r2SCAN predicts that monoclinic WTaSTe3 (space group Pm, #6) (remark: doubtful: it includes the strain energy of another functional's geometry) has a formation energy per atom of -0.4 eV per atom.
r2SCAN predicts that D019 YAl3 has a formation energy per atom of -0.5 eV per atom. In the lab, YAl3 (P63/mmc) shows a formation enthalpy of -185.6 kJ/mol (Calvet calorimetry).
MACE-MPA-0 (machine-learned potential) gives TiTaSiGe (space group Pmmn) a formation energy per atom of -0.3 eV per atom.
PBEsol gives monoclinic YIn2Cu3O6 (space group C2/m, #12) a formation energy per atom of -1.6 eV per atom.
PBE gives triclinic HfSn2SiO8 (space group P-1, #2) a formation energy per atom of -2.1 eV per atom.
LDA gives monoclinic VMnSi4 (space group C2/m, #12) (remark: doubtful: it includes the strain energy of another functional's geometry) a formation energy per atom of -0.4 eV per atom.
PBEsol predicts that monoclinic Al4AsP3 (space group Cm, #8) has a formation energy per atom of -0.5 eV per atom.
LDA predicts that tetragonal PtPdSi (space group I-4m2, #119) (remark: doubtful: it includes the strain energy of another functional's geometry) has a formation energy per atom of -0.7 eV per atom.